First-principles data

r2SCAN+SOC run on Zr3RuZn2 [P4/mmm] (remark: doubtful: the average over energy may be far from the value at the Fermi level itself, and can even change the other way) finished: average DOS within approximately ±0.4 eV of the Fermi level = 0.477 states/eV per atom
HSE06+D3 run on tetrabromosilane (SiBr4) [No. 217], at 1 GPa finished: atomic volume = 36.0 Å3/atom; vs experiment: SiBr4 (P21/c) at ambient pressure: volume = 33.91 Å³/atom (147 K, diffraction)
rSCAN run on Bi2Sn3P6 [R3m] finished: average DOS within approximately ±0.4 eV of the Fermi level = 0.253 states/eV per atom
PBEsol run on Pt2CuAl4 [No. 139] finished: calculated electronic band gap = 0.00 eV
BLYP run on FeNi2Se4 [No. 12], collinear up-up-down state finished: magnetization M = 0.04 μ_B/atom
PBEsol+DMFT run on ZrTiMoO6 [No. 8] finished: largest long-lived d-shell local moment in the paramagnetic state = 1.709 μB, largest instantaneous d-shell magnetic moment = 2.159 μB
r2SCAN run on La3CuSnSe7 [No. 173], (0001) biaxial strain, ε = +1% finished: εzz (z normal to the (0001) plane) = -1.060 %
PBEsol run on Co6AgAl2 [No. 69] finished: heat of formation = -0.08 eV/atom
MS1 run on MgHg5SeTe5 [No. 156] finished: 589 nm reflectivity = 37.79 %, optical constant n at 589 nm = 3.254, optical constant k at λ = 589 nm = 1.681, optical constant n at 193 nm = 1.473, optical constant k at λ = 193 nm = 2.163
HSE06 run on ordered Na2CuI2.5Cl0.5 [No. 12] finished: average of the 5 shortest interatomic distances from the Cu site = 2.870 Å
r2SCAN run on As3InS6 [No. 36] finished: atomic volume = 25.8 Å3/atom
WC run on scandium monobismuthide (ScBi) [No. 221] (remark: doubtful) finished: Fermi-surface average of vF = 3.003 10⁵ m/s
TM run on HgInPb [No. 12] finished: atomic volume = 27.1 Å3/atom
HSE06 run on Sr2Li2STeF2 [No. 99] finished: calculated smallest valence-to-conduction band gap at the same k-point = 3.311 eV, 50th-percentile optical transition energy = 7.094 eV
r2SCAN+D3(BJ) run on zirconium(IV) selenide (ZrSe2) [No. 166] finished: compression modulus = 33 GPa
r2SCAN run on Sc4TiAsTe2 [P2/m] (remark: not the ground state) finished: speed of sound (longitudinal, polycrystalline) = 4.337 km/s, aggregate shear-wave velocity VS = 2.224 km/s, Debye temperature from elastic wave velocities = 256.9 K